Simulation summary

| formula | symmetry | system | theory | remark | result | measured |
|---|---|---|---|---|---|---|
| CrSiTe3 | R-3 | - | LDA (VWN) | - | largest atomic spin magnetic moment 3.104 Bohr magnetons | ordered moment 2.86 μB (layered rhombohedral, single crystal, for Cr, 2 K, dc magnetization) |
| Ca₃MgCl₈ | C2/m | - | r²SCAN+rVV10 | - | heat of formation -2.62 eV atom⁻¹ | - |
| CuAl2-type Ta₂Ni | - | (101) surface plane, thickness t = 7.7 Å | PBE | - | average nearest-neighbor distance ⟨d_NN⟩ 2.535 Å; slab thickness between the outermost nuclei 6.030 Å; shortest interatomic distance 2.413 Å | - |
| hexagonal gadolinium chloride | - | - | PET-OMat-S (machine-learned potential) | - | atomic volume 25.3 Å³/atom | volume 24.09 Å³/atom (diffraction) |
| WMo₂C₃ | P-6m2 | (11-20) surface plane, thickness t = 8.6 Å | LDA | - | workfunction 4.71 eV | - |
| BiSbSTe₂ | R3m | sheet, layer count 2 | PET-MAD-S 1.6+D3(BJ) (machine-learned potential) | - | cleavage energy E_cl 0.39 J m⁻² | - |
| In₅GaTe₂Se₄ | Cm | sheet, 1L nanosheet | PBE+D3(BJ) | - | electron band mass 0.17 m0 | - |
| Li₃Ga₂ | R-3m | (0001) surface plane, thickness t = 18.4 Å | PET-OMat-S (machine-learned potential) | - | surface energy per unit area 1.65 J m⁻² | - |
| AlGa₃P₂As₂ | Fmm2 | - | PET-MAD-S 1.6+D3(BJ) (machine-learned potential) | - | heat of formation -0.52 eV atom⁻¹ | - |
| KO₄Cl | - | (001) film, ~7 Å thick, outermost O replaced by Se | PBE | - | ionisation energy 5.70 eV | - |
| thiospinel CuTi₂S₄ | - | - | LDA | doubtful: it includes the strain energy of another functional's geometry | heat of formation -1.35 eV atom⁻¹ | - |
| Sn3SiGe2C2 | P3m1 | - | PBEsol | - | ρ 5.908 g/cm³; average nearest-neighbor distance ⟨d_NN⟩ 2.201 Å; cell length a 3.407 Å; unit-cell edge length c 15.48 Å; average distance d_avg from Ge to the 4 nearest atoms 2.184 Å; average distance d_avg from C to the 4 nearest atoms 2.104 Å | - |
| AgCu₂Sn | Pmmn | (100) surface plane, thickness t = 8.8 Å | PBEsol | - | workfunction 4.62 eV | - |
| orthorhombic cesium lead bromide | - | (010) surface plane, thickness t = 9.1 Å | PBEsol | - | calculated E_g^dir 3.160 eV | - |
| Al₂Se₃ (aluminum selenide) | R3 | neutral Al vacancy (V_Al) (3-fold site), 30 atoms per supercell | LDA | doubtful | M_tot per cell 0.000 Bohr magnetons; largest atomic spin magnetic moment 0.000 Bohr magnetons | - |
| CoCu | C2/m | (100) surface plane, thickness t = 16.2 Å | LDA | - | magnetization M 0.76 μB/atom | - |
| CdTe | - | (10-10) film, about 12 Å thick | HSE06@PBE | - | calculated E_g^dir 1.957 eV | - |
| Y₂O₃ (yttrium oxide) | Pccn | (010) surface plane, thickness t = 12.1 Å | PBE0@PBE | - | calculated E_g^dir 4.679 eV | bulk Y2O3 (Ia-3): band gap 5.6 eV (approximate) |
| PtNi₃ | C2/m | - | PBEsol | - | calculated bandgap 0.00 eV | - |
| CdTeMoO₆ | P-42₁m | sheet, layer count 2 | PBE0@PBE | - | electron affinity 4.12 eV | - |
| Au₂ZnSiO₄ | P-3m1 | - | SCAN | doubtful | electronic density of states near the Fermi level (within about 0.4 eV) 0.544 states/eV per atom | - |
| Hf₄NbN₅ | R-3m | - | LDA | - | electronic density of states near the Fermi level (within about 0.4 eV) 0.312 states/eV per atom | - |
| LaYAl₂O₆ | R32 | Cd atom occupying an Al lattice site (Cd_Al), on 1 of 8 sublattice sites | HSE06+D3(BJ)-ATM | - | calculated largest energy gap near the Fermi level 5.764 eV; calculated energy of the lowest unoccupied state relative to the highest occupied state 0.000 eV; M_tot per cell 1 Bohr magnetons; largest atomic spin magnetic moment 0.124 Bohr magnetons | - |
| SrAlGe | P-6m2 | (11-20) surface plane, thickness t = 4.3 Å | r2SCAN | - | electronic density of states near the Fermi level (within about 0.2 eV) 0.926 states/eV per atom | - |
| ordered NiGe₀.₅Si₀.₅ | Pmc2₁ | (010) surface plane, thickness t = 5.6 Å | optB86b-vdW | - | calculated bandgap 0.00 eV | - |
| GeSiN2O | P21 | (100) surface, 14.4 Å film | PBE+D3(BJ) | - | ionisation energy 6.74 eV | - |
| SnGe₅Se₆ | Pm | neutral Se vacancy (V_Se) (site 2 of 4), 24 atoms per supercell | PBEsol | - | average outward displacement of the defect's nearest neighbors -0.155 Å; greatest distance moved by any host atom 0.626 Å | - |
| TaW₂MoS₈ | Pmm2 | Sb atom occupying a W lattice site (Sb_W) (site 1 of 2), on 1 of 4 sublattice sites | PBE+D3(BJ) | - | electronic density of states near the Fermi level (within about 0.4 eV) 0.185 states/eV per atom | - |
| ordered Hf₀.₅Ti₀.₅Si | P2₁/m | (010) surface plane, thickness t = 7.4 Å | PBE | - | surface energy per unit area 1.84 J m⁻² | - |
| MoSi2-type AlAu₂ | I4/mmm | - | PBEsol | - | cell length a 3.327 Å; ρ 14.30 g/cm³; average nearest-neighbor distance ⟨d_NN⟩ 2.728 Å; shortest interatomic distance 2.728 Å | - |
| famatinite-type Cu₃SbSe₄ | - | - | r2SCAN | - | cell length a 5.661 Å; unit-cell edge length c 11.30 Å | a = 5.654, c = 11.256 Å (tetragonal) |
| AlTaO4 | C2/m | (100) surface, 5.8 Å film | HSE06@PBE | - | calculated E_g^dir 6.354 eV | - |